* CrN (I4/mmm, #139), -3% uniaxial strain along [100], other dimensions held: r2SCAN magnetic moment 0.0 μB per atom
* TaTi3C2Ge2 (Pmm2), +0.8% uniaxial strain along [001]: r2SCAN lattice constant a 3.044 Å, lattice constant b 5.748 Å, lattice constant c 6.567 Å, density 7.138 g/cm³, mean distance to the nearest neighbour 2.314 Å, shortest distance from Ta to its first shell of neighbours 2.231 Å
* Ta₂W₃Sn (Cmmm, #65): PBEsol volume 17 Å³ per atom
* Al₅PtCo₂ (I4/mmm, #139): rev-vdW-DF2 volume 13 Å³ per atom
* Au₇Ni₂ (P3̄1m, #162), -1% uniaxial strain along [1-100]: EAM (force field) energy relative to the unstrained cell 0.516 meV/atom, uniaxial stress, positive in tension -1.064 GPa
* Au2CuSn4 (R-3m): BEEF-vdW density of states within about 0.2 eV of the Fermi level 0.434 states/eV per atom
* MnFe₄Co₂Pd (P4/mmm, #123): r2SCAN formation energy 0.0 eV per atom
* MnNi₅Ga₂ (I4/mmm, #139): PBEsol+SOC (remark: not the ground state) magnetic moment 0.6 μB per atom
* C₄Br₆ (C2/m, #12): TASK hole mass (harmonic mean over directions) 1.781 m_e
* BaAl₄ (I4/mmm, #139), +1.5% biaxial strain in the (001) plane: r2SCAN lowest optical phonon at the zone centre (negative if imaginary) 63.41 cm⁻¹
* MnTe₂ (Pnnm, #58): LDA density of states within about 0.2 eV of the Fermi level 0.437 states/eV per atom, largest spin moment on one atom 1.484 μB; vs expt.: MnTe2 (pyrite, Pa-3): ordered moment 5 μB (for Mn)
* PbTiAs₂O₈ (P3̄, #147), on the lattice of BaTiAs2O8: DD-RSH-CAM computed band gap 5.8 eV
* MgCuZn₂Se₄ (I4̄2m, #121): PBEsol density of states within about 0.2 eV of the Fermi level 0.618 states/eV per atom
* Co₃Pd (Pmmn, #59): SevenNet-l3i5 (machine-learned potential) (remark: without LO-TO splitting) highest zone-center phonon 256 cm⁻¹
* PbZnSnS₃ (P3m1, #156): PET-OMAD-S (machine-learned potential) volume 21 Å³ per atom
* ScB₄Sb₅ (I4̄, #82): HSE06 computed band gap 1.2 eV
* MnAu₁₄Sn (P4/mmm, #123): PBEsol density of states within about 0.4 eV of the Fermi level 0.391 states/eV per atom, spin polarisation near the Fermi level -11.53 %, largest spin moment on one atom 4.198 μB
* Ba₄Mg₃Zn (P4/mmm, #123): PBEsol formation energy -0.1 eV per atom
* body-centered cubic Mo, -0.75% biaxial strain in the (111) plane: PET-MAD-S 1.6 (machine-learned potential) volume 16 Å³ per atom; vs expt.: unstrained Mo (Im-3m): volume 15.58 Å³/atom (diffraction)
* CuZn₅Ga₄ (R3̄m, #166): r2SCAN formation energy 0.1 eV per atom
* CdZrF₆ (Cmme, #67): LDA computed band gap 4.7 eV
* SrAg2F8 (I422): r2SCAN median energy of the optical transitions 4.838 eV
* Y₄Hf₃Zr₃O₁₈ (Cm, #8): MACE-MPA-0 (machine-learned potential) lowest optical phonon at the zone centre (negative if imaginary) -174.4 cm⁻¹
* Bi₃CrNbO₉ (P2₁, #4): r2SCAN magnetic moment 0.1 μB per atom